Q: What does DFT (PBEsol) give for Ag₂GaSn (112̄0) (P6̄m2, no. 187) (6.5 Å slab)?
A: The work function is 4.26 eV.

Q: What does WC give for a neutral Ni-on-Si antisite in NiSi2 (Fm-3m) (24-atom cell)?
A: The density of states within about 0.4 eV of the Fermi level is 0.302 states/eV per atom.

Task: estimate the DFT (PBE) result for MnCo2Ge (Fm-3m).
Answer: lattice constant a 5.731 Å
Measurements on it find a = 5.748 Å (300 K, synchrotron anomalous X-ray powder diffraction).

Q: What does DFT (PBE) give for a neutral selenium monovacancy (V_Se) in AgSe (F4̄3m, no. 216) (cell size N_atoms = 32)?
A: The density of states within about 0.4 eV of the Fermi level is 0.806 states/eV per atom.

Task: estimate the DFT (PBEsol) result for a gold atom occupying a copper lattice site (Au_Cu) (site 1 of 3) in AgCu₅Sn₂ (Amm2, no. 38) (10% Au substitution).
Answer: density of states within about 0.4 eV of the Fermi level 0.276 states/eV per atom

Task: estimate the DFT (PBEsol) result for an aluminum atom occupying a silicon lattice site (Al_Si) (4-fold site) in Si₂CGe (Pmn2₁, no. 31) (on 1 of 16 sublattice sites).
Answer: lattice constant a 3.133 Å, lattice constant b 7.433 Å, lattice constant c 4.961 Å, mean distance from the doped site to its nearest neighbour 1.960 Å and change in volume per atom -2.073 %

Task: estimate the DFT (PBEsol) result for PdF₂ (001) (Pa3̄, no. 205) (10.5 Å slab) (remark: doubtful: the cells may differ in a second way, such as a distortion that only some of them made, so their differences needn't come from the stated change).
Answer: computed smallest direct gap 0.356 eV

Task: estimate the DFT (r2SCAN) result for ordered PtGe₀.₅Si₀.₅ (P2₁/m, no. 11).
Answer: density of states at the Fermi level 0.227 states/eV per atom

Q: What does MACE-MPA-0 (machine-learned potential) give for PdCdHgAl (Pm)?
A: The shear modulus (Hill average) is 16.14 GPa, the Young's modulus (Hill average) is 43.96 GPa, the highest zone-centre vibration of the computed cell is 276.9 cm⁻¹, the energy of mixing from PdCd2Al and PdHg2Al in the Pm structure is -3.543 meV/atom, the Poisson's ratio (Hill average) is 0.362 and the longitudinal speed of sound in a polycrystal is 2.814 km/s.

Q: What does hybrid DFT (HSE06) give for Pb substituting for Sc in Sc2O3 (R-3c) (6.25% Pb)?
A: The computed widest gap near the Fermi level is 2.562 eV, the computed gap between filled and empty levels is 1.121 eV, the net spin moment of the cell is 1 μB and the largest spin moment on one atom is 0.158 μB.
Measurements on undoped Sc2O3 (Ia-3) find a band gap of 5.9 eV (single crystal).

Task: estimate the DFT (PBEsol) result for the (11-20) surface of Ga2NAs (P3m1) (7.1 Å film).
Answer: mean distance to the nearest neighbour 2.031 Å, distance between the film's outermost nuclei 6.647 Å and shortest distance between two atoms 1.864 Å

Q: What does DFT (PBEsol) give for rock-salt GeC?
A: The formation energy is 1.15 eV per atom.